Simulation summary

- MnNi3CuO5 (space group Cm, no. 8): r²SCAN+U theoretical density 6.44 g/cm^3, E_hull (compound itself excluded from the hull) 75 meV atom⁻¹
- BiI3-type FeCl3: r²SCAN+U+rVV10 V/N 23.1 Å³/atom; vs measured: volume = 23.12 Å³/atom (diffraction)
- Bi2RbIF6 (space group C2, no. 5): DD-r²SCANH with spin-orbit coupling theoretical bandgap 3.70 eV
- PdRuF7 (space group Imma): r²SCAN+rVV10 maximum atomic magnetic moment μ_max 1.46 Bohr magnetons, μ_0M_s 0.09 T, magnitude of the spin polarization at the Fermi level 100 %, magnetic energy difference ΔE = E_other − E_FM (lowest-energy other order) -73 meV per magnetic atom